DFT results

r²SCAN predicts that MnGaSn (I4/mmm) has a modulus of rigidity of 38 GPa and a Young's modulus (Y) of 96 GPa.
r²SCAN predicts that Ba2DyCu2CoO7 (Pmmm) (remark: 4f moments left out) has a net spin moment of 0.0 Bohr magnetons per atom.
r²SCAN predicts that ScIrAl5 (P4/mmm) has a modulus of rigidity of 74 GPa and a Young's modulus (Y) of 183 GPa.
r2SCAN+rVV10 predicts that the (11-3) surface of UCo3Si2 (C2/m) has a surface formation energy of 2.2 J/m^2.
r²SCAN gives Sr5Ti2N6 (C2/c) a mass density of 4.27 g cm⁻³, a formation energy ΔE_cp relative to the most competing phases of 35 meV per atom and an E_coh of 4.89 eV per atom.
r²SCAN gives LaPd3Sb2 (C2/m) a ΔH_f of -0.9 eV per atom.
r²SCAN gives Mg4PdAl3Cr4S16 (001) (P2/m) a surface formation energy of 0.7 J/m^2.
r2SCAN+rVV10 predicts that Pr2N (R-3m) (remark: 4f moments left out) has a largest local moment of 0.07 Bohr magnetons, a magnetization of 0.11 T and a Fermi-level spin polarization magnitude of 12 %.
r²SCAN predicts that ordered TiGe0.75Si0.25 (012) (P21/m) has a WF of 4.1 eV.
r²SCAN predicts that Tb18DyOs35Si36 (C2) has a volume per atom of 17 Å^3/atom.
r2SCAN+rVV10 gives Zr2Te3 (C2/m) a bulk modulus B of 56 GPa.
optB88-vdW predicts that sudovikovite (PtSe2) has a ΔH_f of -0.4 eV per atom.
When PbS (Fm-3m) is measured, the smallest direct gap is 0.41 eV (rocksalt, 300 K, direct) and the band gap is 0.41 eV (powder, diffuse reflectance). HSE06 gives galena (PbS) (Fm-3m) a calculated minimum direct energy gap of 0.80 eV and a calculated E_gap with SO coupling of 0.30 eV.
r2SCAN+rVV10 gives Sb5Se (Imm2) a ΔH_f of 0.0 eV per atom.
r2SCAN+rVV10 gives the (110) surface of Zn2SnGeP4 (I-4) (atoms: as cut, against: water) an ionization potential (semilocal DFT) of 5.33 eV, a depth of the conduction band minimum below the vacuum level in semilocal DFT of 3.94 eV, a driving force for photocatalytic hydrogen evolution at pH 7 (semilocal DFT) of 0.09 eV, a band-edge overpotential available for oxygen evolution at pH 7 from non-hybrid DFT of 0.08 eV and a lower of the HER and OER driving forces at pH 7 without a hybrid functional of 0.08 eV.
r²SCAN predicts that ordered Sr0.5Ca0.5O (102) (Pnma) has a surface formation energy of 0.9 J/m^2.